Simulation summary

Formula	Space group	Case	Theory	Remark	Result	measured
NbPtMo2S8	P-6m2	-	DFT (LDA)	-	density of states within about 0.4 eV of the Fermi level 0.436 states/eV per atom	-
chalcopyrite AgInS2	No. 122	+2% uniaxial deformation along [100]	DFT-PBEsol	-	lowest optical phonon at the zone centre (negative if imaginary) 32.62 cm⁻¹	-
ZnInGaS3Te	No. 1	-	DFT-r2SCAN	-	volume 25.3 Å³/atom	-
CsBe4P2As	No. 123	-	DFT-r2SCAN	-	density 3.568 g/cm³; mean distance to the nearest neighbour 2.384 Å; lattice constant a 3.730 Å; lattice constant c 10.23 Å; mean distance from the Be site to its 4 nearest neighbours 2.278 Å	-
Li3WO3F3	No. 146	-	Hartree-Fock	-	shear modulus (Hill average) 28.30 GPa; Young's modulus (Hill average) 73.97 GPa; elastic constant C11 124.4 GPa; elastic constant C12 46.91 GPa; elastic constant C13 24.61 GPa	-
ordered K0.5Na0.5TlI2	No. 10	+1.5% uniaxial deformation along [100]	DFT-r2SCAN	-	longest distance from Na to its first shell of neighbours 3.357 Å; mean transverse strain -0.522 %	-
Ba2TiOS3	No. 71	with the lattice vectors of Ba2HfOS3	DFT-r2SCAN	doubtful	mean electronic relative permittivity 6.953; long-wavelength refractive index (mean over directions) 2.637	-
NbWMo2Si8	P4/mmm	-	PET-OMat-S (machine-learned potential)	-	shear modulus (Hill average) 149.9 GPa; Young's modulus (Hill average) 358.1 GPa; elastic constant C11 335.1 GPa; elastic constant C12 134.0 GPa; elastic constant C13 97.38 GPa; elastic constant C33 430.6 GPa	-
ε-Au3In	-	-1% uniaxial deformation along [001]	PET-MAD-S 1.6 (machine-learned potential)	-	lowest optical phonon at the zone centre (negative if imaginary) 39.76 cm⁻¹	-
NiB	No. 12	-	HISS	-	density of states within about 0.4 eV of the Fermi level 0.125 states/eV per atom	-
tetragonal Mn3Ge	-	-	DFT-PBEsol	not the ground state	lowest optical phonon at the zone centre (negative if imaginary) 216.4 cm⁻¹	-
W2Al	No. 164	-	SevenNet-0 (machine-learned potential)	without LO-TO splitting	top optical phonon 304 cm-1	-
HfZn2Ge	P4/mmm	-	PET-MAD-S 1.6 (machine-learned potential)	-	energy of formation -0.38 eV/atom	-
GeSiO3	No. 148	-	DFT-r2SCAN	-	density 3.916 g/cm³; mean distance to the nearest neighbour 1.810 Å; lattice constant a 4.619 Å; mean distance from the Ge site to its 3 nearest neighbours 1.965 Å	-
NaLa2FeO6	No. 148	-	MACE-MPA-0 (machine-learned potential)	-	lowest optical phonon at the zone centre (negative if imaginary) 91.84 cm⁻¹	-
scheelite-type CaMoO4	I41/a	-	DD-PBE0	-	theoretical band gap 5.80 eV	band gap 3.79 eV (tetragonal scheelite, powder, UV-vis diffuse reflectance)